Simulation summary

r²SCAN gives BaAu3Si2 in C2/m an average volume per atom of 22.5 Å³/atom. r²SCAN gives gadolinium hydride oxide (GdHO) in #216 an average volume per atom of 12.9 Å³/atom. r2SCAN+U gives BiCu8Nb4O32Sr8Y3 in #1 an average volume per atom of 12.4 Å³/atom. r²SCAN predicts that double perovskite Ba2MnMoO6 in Fm-3m has an average volume per atom of 13.7 Å³/atom. In the lab, it shows a volume of 13.69 Å³/atom (diffraction). r2SCAN+rVV10 gives BiTh in #225 an average volume per atom of 33.7 Å³/atom. r2SCAN+rVV10 predicts that Hf5NiSb3 in #193 has an average volume per atom of 19.7 Å³/atom. r2SCAN+U gives Cr2O8SnTe in #65 an average volume per atom of 10.9 Å³/atom. r²SCAN predicts that Cs16F15I in #225 has an average volume per atom of 26.4 Å³/atom. r²SCAN predicts that lead oxymolybdate (Pb2MoO5) in #12 has an average volume per atom of 17.5 Å³/atom. Measurements on Pb2MoO5 (C2/m) find a volume of 17.19 Å³/atom (293 K, diffraction). r2SCAN+rVV10 gives Bi4Rh7S4 in #12 an average volume per atom of 19.0 Å³/atom. r2SCAN+rVV10 gives Ca2O8Se3 in #2 an average volume per atom of 14.6 Å³/atom. r²SCAN gives orthorhombic lanthanum titanium trioxide in #62 an average volume per atom of 12.4 Å³/atom. Experimentally, LaTiO3 (Pnma) has a volume of 12.52 Å³/atom (diffraction).